DFT results

With GGA-PBEsol, we obtain for the (010) surface of HfZr2N (space group Immm) (4.4 Å film) a work function of 3.35 eV. With HSE06, we obtain for Sb substituting for S in Na₂KPO₃S (space group Cm) (1 in 4) a lattice constant a of 7.966 Å, a lattice constant b of 8.059 Å, a lattice constant c of 5.544 Å, a mean distance from the doped site to its nearest neighbour of 2.445 Å and a change in volume per atom of 5.254 %. With GGA-PBEsol, we obtain for Ti substituting for Cd in cubic CdSe (space group F4̄3m) (1 in 16) a substitution energy of 0.30 eV. Calculations on a neutral Zn-on-B antisite in Zn₂Ir₂LaB (space group P4/mmm) (24-atom cell) with vdW-DF-cx yield a density of states within about 0.4 eV of the Fermi level of 0.333 states/eV per atom. With r²SCAN, we obtain for tetragonal TiSrO₃ (space group I4/mcm) a lattice constant a of 5.528 Å, a lattice constant c of 7.838 Å, a density of 5.088 g/cm³, a mean distance to the nearest neighbour of 2.104 Å and a mean distance from Ti to its 6 nearest neighbours of 1.959 Å. In experiments on it, a = 5.511, c = 7.796 Å (diffraction). In experiments on TiSrO3 (tausonite, cubic perovskite, Pm-3m), the density is 5.12 g/cm³. Calculations on CuSn4 (space group Ccce) with r²SCAN yield an energy of formation of 0.13 eV per atom. Calculations on RhTa₈ (space group I4/mmm) with GGA-PBEsol yield a volume of 17.1 Å³ per atom. Calculations on the (11-20) surface of LiAuH2 (space group R-3m) (4.7 Å film) with PET-OMAD-S (machine-learned potential) yield a surface energy of 0.42 J/m². Calculations on the (110) surface of RuRhAl2 (space group Fm-3m) (8.4 Å film) with HSEsol yield a density of states within about 0.2 eV of the Fermi level of 0.293 states/eV per atom. Calculations on W₄Ta₂Ti (space group C2/m) with EAM (force field) yield a bulk modulus of 233 GPa. With HSEsol, we obtain for a neutral Y vacancy in CaY2Cu2Al7 (space group C2/m) (36-atom cell) a density of states within about 0.4 eV of the Fermi level of 0.323 states/eV per atom. Calculations on TiTa3Mo4 (space group P4/mmm) with optB88-vdW yield a density of states within about 0.4 eV of the Fermi level of 0.991 states/eV per atom. With GGA-PBEsol, we obtain for the (101) surface plane of Ag₅HfMg₄ (space group P4/mmm) (9.4 Å film) a surface energy of 1.32 J/m². With HSE06, we obtain for Co substituting for vanadium in VNb₄C₂N₃ (space group P3m1) (1 in 4) (remark: doubtful) a net spin moment of the cell of 1.846 μB. Calculations on a sheet of InGa2TeSe2 (space group Cm) (1 layer) with rVV10 yield a cleavage energy of 0.33 J/m². With HISS, we obtain for the (110) surface of Ti2V2GaS8 (space group Imm2) (14.5 Å film) an ionization potential of 6.32 eV. With SOGGA, we obtain for Fe substituting for Al (next to 8 Al and 4 W) in W4PtCuAl10 (space group I4/mmm) (10% Fe) a density of states within about 0.4 eV of the Fermi level of 0.577 states/eV per atom, a spin polarisation near the Fermi level of -5.35 %, a net spin moment of the cell of 3.391 μB and a largest spin moment on one atom of 2.603 μB. With HSE06, we obtain for S substituting for Br in HgBa₂O₂Br₂ (space group C2/m) (1 in 8) a calculated widest gap near the Fermi level of 2.093 eV, a calculated gap between filled and empty levels of 2.001 eV and a net spin moment of the cell of 1 μB. With MVS, we obtain for the (010) surface plane of La₆C₂N (space group C2/m) (7.3 Å film) a density of states within about 0.2 eV of the Fermi level of 0.791 states/eV per atom. With r²SCAN, we obtain for the (110) surface plane of Mg₂GeSiN₄ (space group Pmn2₁) (8.4 Å film) an ionization potential of 4.63 eV. With HSE06, we obtain for Ru substituting for Co in Ni₃PdCo₂Fe₆ (space group P2/m) (1 in 4) a density of states within about 0.4 eV of the Fermi level of 0.418 states/eV per atom, a spin polarisation near the Fermi level of -44.53 %, a net spin moment of the cell of 47.79 μB and a largest spin moment on one atom of 3.308 μB. Calculations on Au substituting for Pt in Cu3Au-type Pt₃Cr (1 in 24) with GAM (remark: doubtful: it includes the strain energy of another functional's geometry) yield a substitution energy of 0.56 eV. Calculations on the (001) surface plane of Co₃FeGe (space group Cmcm) (4.0 Å film) with MS-B86bl yield a net moment of 1.60 μB per atom. Calculations on RuPtAl4 (space group R-3m) with HSE06 yield a density of states within about 0.4 eV of the Fermi level of 0.380 states/eV per atom.